First-principles data

ordered Hf0.75Ti0.25Se1.25Te0.75 in P3m1, pressurized to 2 GPa by LDA -> volume per atom 23 Å^3/atom
ordered Sn0.5Si0.125Ge0.375 in Cm, uniaxial strain ∥ [001]: +0.5% by SevenNet-0+D3(BJ) (machine-learned potential) -> volume per atom 28 Å^3/atom
FrFeF6 in R-3m by HSE -> volume per atom 19 Å^3/atom
CsRbAg2BrCl3 in Cm by PET-MAD-S 1.6 (machine-learned potential) -> volume per atom 32 Å^3/atom
calcium iridium rhodium nitride (Ca2IrRhN2) in Pmmm by GGA-PBEsol -> volume per atom 16 Å^3/atom
Ag2GaBSe4 in I-4 by GGA-PBEsol -> volume per atom 21 Å^3/atom
B2 CoHf by LAK (remark: not the ground state) -> volume per atom 17 Å^3/atom [lab value: volume = 15.84 Å³/atom (diffraction)]
KAu2PSe4 in I222, pressurized to 1.5 GPa by PET-OMat-S (machine-learned potential) -> volume per atom 27 Å^3/atom
ordered In0.2Ga0.6Al0.2As0.4Sb0.6 in Cm, pressurized to 1.5 GPa by HSE -> volume per atom 27 Å^3/atom
filled beta-cristobalite-type CsTaN2 by PET-OMat-S (machine-learned potential) -> volume per atom 22 Å^3/atom
CuGeBiTe in R3m by SevenNet-0 (machine-learned potential) -> volume per atom 30 Å^3/atom
ordered In0.25Ga0.25Al0.5As0.5Sb0.5 in P2 by MACE-MPA-0 (machine-learned potential) -> volume per atom 28 Å^3/atom
Bi5SbWO12 in P1, (010)-plane biaxial strain: +3% by GGA-PBEsol -> volume per atom 16 Å^3/atom
ordered Sc0.75In0.25N in Pmmm, (010)-plane biaxial strain: -1.2% by GGA-PBEsol -> volume per atom 11 Å^3/atom
Mo2IrNi in Pmmm by HSE -> volume per atom 14 Å^3/atom
Ba2Cd2As2O in I4/mmm by HSE -> volume per atom 26 Å^3/atom
HfZnAl2 in Cmmm by rev-vdW-DF2 -> volume per atom 16 Å^3/atom
ScHfRuNi intermetallic in F-43m by GGA-PBEsol -> volume per atom 16 Å^3/atom
barium thallium vanadium oxide (Ba2TlVO6) in Fm-3m by SevenNet-l3i5 (machine-learned potential) -> volume per atom 15 Å^3/atom
beta-plumbic oxide in P4_2/mnm, uniaxial strain ∥ [100]: -0.75% by B3LYP -> volume per atom 14 Å^3/atom [lab value: unstrained PbO2 (P42/mnm): volume = 13.87 Å³/atom (diffraction)]
Sb3Al2N5 in I-4m2 by PET-OMat-S (machine-learned potential) -> volume per atom 15 Å^3/atom
HgAlTlSnBr4 in Cm by PET-MAD-S 1.6 (machine-learned potential) (remark: doubtful: it relaxed to a cell whose proportions differ from the given one's by over 8%) -> volume per atom 32 Å^3/atom
AuCuAl intermetallic in Ama2 by PET-MAD-S 1.6 (machine-learned potential) -> volume per atom 14 Å^3/atom
Al4SbBi3 in P-43m by rSCAN -> volume per atom 32 Å^3/atom
Ga3AsSb2 in P3m1, pressurized to 8 GPa by GAM -> volume per atom 26 Å^3/atom
ytterbium ruthenium silicide (YbRu2Si2) in I4/mmm by HSE -> volume per atom 17 Å^3/atom
Zr4Si2CN in P-3m1, (0001)-plane biaxial strain: -1.5% by LDA -> volume per atom 15 Å^3/atom
SrHfO3 (strontium hafnium oxide) in Cmcm, (010)-plane biaxial strain: +3% by optPBE-vdW -> volume per atom 15 Å^3/atom
PdCdAu2 intermetallic in F222 by r²SCAN -> volume per atom 17 Å^3/atom
SrMg2AsP in P3m1, superlattice with a 1 + 1 repeat by SOGGA -> volume per atom 24 Å^3/atom
MgCN2 in C2/m by LDA -> volume per atom 11 Å^3/atom
yttrium aluminum silicide (Y2AlSi3) in Imm2 by BEEF-vdW -> volume per atom 20 Å^3/atom